First-principles data

- W12Sc11ZnO48 (P1, #1): r2SCAN+U mass density 6.99 g/cc, energy relative to the most stable decomposition products 11 meV per atom
- SnZn2SiN4 (Pc, #7): an optimally tuned hybrid (PBE-based, with a spin-orbit correction) calculated direct–fundamental bandgap difference (optimally tuned hybrid functional) 0.08 eV
- Al5O6(BO3) (Cmc21), (010) surface: r2SCAN+rVV10 specific surface energy 1.6 J/m2
- BaNi2As2O8 (R-3, #148): r2SCAN+U max. atomic moment 1.71 μ_B, magnetisation μ0M 0.00 T, E(lowest non-FM order) − E(FM) -4 meV per magnetic atom [expt.: ordered moment 2 μB (for Ni, 4.2 K, neutron diffraction)]
- β-manganese dioxide (P4_2/mnm, #136): r2SCAN+U shear modulus 118 GPa, tensile modulus 306 GPa
- VTe2I2 (C2/m), (22-1) surface: r2SCAN+D4 (remark: perhaps lowered by a distortion) specific surface energy 0.1 J/m2
- ReTiB(151) surface (Cmcm, #63): r2SCAN meta-GGA specific surface energy 3.4 J/m2
- GaCuTeS (Cc, #9): HSE06 hybrid DFT calculated bandgap 1.7 eV
- Ga3Ba2Ge (Fmmm, #69): r2SCAN+rVV10 formation energy per atom -0.6 eV/atom
- chalcopyrite ZnSiSb2(110) surface: r2SCAN meta-GGA (remark: on (110), O nearest to Si, H to Sb) r²SCAN barrier height Eb for dissociative chemisorption of gaseous H2O 0.10 eV, H2O dissociation barrier relative to the adsorbed molecule at the r2SCAN level 0.78 eV, r²SCAN transition state energy for dissociative chemisorption of H2O 0.098 eV
- AlYGd (Pnma, #62): r2SCAN meta-GGA (remark: the magnetic order is undecided) max. atomic moment 7.45 μ_B, magnetisation μ0M 1.15 T, Fermi-level spin polarization magnitude 58 %, E(lowest non-FM order) − E(FM) 2 meV per magnetic atom
- 1T-PtS2 (P-3m1): r2SCANh formation energy per atom -0.5 eV/atom [expt.: formation enthalpy -26.4 kcal/mol (298 K)]
- Ti9MgSc8B36 (R-3m, #166): r2SCAN meta-GGA compression modulus 222 GPa
- Ni3Fe5Y2B2 (P6mm, #183): r2SCAN meta-GGA formation energy per atom -0.3 eV/atom
- MnCa5O6 (C2/m, #12): r2SCANh calculated bandgap 4.0 eV
- IrSc2O6 (P321, #150): r2SCAN meta-GGA mass density 5.97 g/cc, energy relative to the most stable decomposition products 25 meV per atom, cohesive energy 6.02 eV/atom
- Nb3Se2 (P-3m1, #164): r2SCAN+D4 average volume per atom 21 Å³/atom
- ZnV3 (Pm-3n, #223): OFR2 max. atomic moment 0.84 μ_B, magnetisation μ0M 0.00 T, Fermi-level spin polarization magnitude 0.00 %
- Ca7Zr8GeB16O48(10-14) surface (R3, #146): r2SCAN meta-GGA specific surface energy 0.9 J/m2
- Sc5SbTe4(001) surface (I4/m, #87): r2SCAN meta-GGA (remark: on (001), next to Sc) r2SCAN energy of NH3 fragments coadsorbed on neighboring sites -0.64 eV
- Ni3ZrGe2 (C2/m, #12): DFT (PBEsol) shear modulus 66 GPa, tensile modulus 177 GPa
- Sn2BeMgP4 (I-4, #82), Mg_i center: r2SCAN, against HSE06's band edges donor transition level below the conduction band minimum 0.57 eV, deepest defect transition level, from the nearer of the VBM and CBM 0.57 eV
- chalcopyrite CaGeN2: HSE06 hybrid DFT calculated minimum direct band gap 4.00 eV, calculated SOC-corrected band gap 4.00 eV
- Hf2GeN (P6_3/mmc, #194), H_i center: r2SCAN meta-GGA binding energy of an extra hydrogen atom to the host lattice -0.46 eV, relaxation volume of one H interstitial 1.6 Å³, H-induced change in net cell magnetic moment (one atom added) 0.00 μ_B